r2SCAN+rVV10 run on hafnium triiodide (HfI3) [P6_3/mcm, hexagonal] finished: DOS(EF) (with SOC) = 0.36 per eV per atom
r2SCAN run on Cs7Au5O2 [Immm, orthorhombic] finished: frequency of the highest polar LO mode = 531 cm^-1
r2SCAN + spin-orbit coupling run on bismuth oxysulfide (Bi2O2S) [I4/mmm, tetragonal], p-type transport (remark: The undoped crystal's own electrons and holes change the coefficient by 10 μV/K or more up to 10¹⁹ per cm³ at 900 K, and the second set's often at heavier doping and lower temperature too. Those values hang on the gap, and on giving electrons and holes the same relaxation time. r2SCAN usually makes a gap too narrow. HSE06 gives these bands a gap of 1.27 eV) finished: Seebeck coefficient at 900 K and a carrier concentration of 1e+18 cm⁻³ = 223 μV/K, Seebeck coefficient at 900 K and a carrier concentration of 1e+19 cm⁻³ = 643 μV/K, Seebeck coefficient at 900 K and a carrier concentration of 1e+20 cm⁻³ = 462 μV/K, Seebeck coefficient at 900 K and a carrier concentration of 1e+21 cm⁻³ = 261 μV/K
HSE06 + spin-orbit coupling run on Rb2LiVO4 [Cmc21], electrons (remark: The electrons are so heavy that they may hop rather than move in bands, which the calculation assumes) finished: maximum power factor per unit relaxation time (PF/τ) at 300 K = 7.9 ×10¹⁰ W/(m K² s), maximum power factor per unit relaxation time (PF/τ) at 600 K = 8.6 ×10¹⁰ W/(m K² s), maximum power factor per unit relaxation time (PF/τ) at 900 K = 7.5 ×10¹⁰ W/(m K² s)
r2SCAN + spin-orbit coupling run on PbFCl-type samarium oxychloride, CB electrons finished: maximum S²σ/τ at 300 K for abs(S) ≥ 100 μV/K = 3.1 ×10¹⁰ W/(m K² s), maximum S²σ/τ at 600 K for abs(S) ≥ 100 μV/K = 9.4 ×10¹⁰ W/(m K² s)
PBEsol run on NiAs-type manganese antimonide [P6_3/mmc, hexagonal] finished: a-axis resistivity at 300 K = 24 μΩ cm, ρ (I ∥ c) at 300 K = 18 μΩ cm [observed: MnSb (P63/mmc): resistivity = 100 μΩ cm (film, 75 nm, 295 K, Hall bar)]
r2SCAN run on YCoC2 [Amm2, orthorhombic] finished: phonon cutoff energy = 160 meV
r2SCAN run on cubic silicon diphosphide finished: first moment of the normalized silicon partial phonon density of states = 300 cm^-1, first moment of the normalized phosphorus partial phonon density of states = 320 cm^-1